Simulation summary

When Hg3ZnSeTe3 (space group Pm) is calculated with MACE-MPA-0 (machine-learned potential), the V/N is 34 Å3/atom. We ran HSE06 on BaPt4Cd (space group F-43m) (+1% (001) biaxial strain) and found that its V/N is 20 Å3/atom. We ran r2SCAN on ScCd3AlO6 (space group R3m) (P = 16 GPa) and found that its V/N is 12 Å3/atom. Experimentally, unstrained Li3CeBi2 (P-3m1) has a volume of 23.63 Å³/atom (200 K, diffraction). We ran PET-OMat-S (machine-learned potential) on Li3CeBi2 (space group P-3m1) (-1.5% biaxial strain in the (10-10) plane) and found that its V/N is 24 Å3/atom.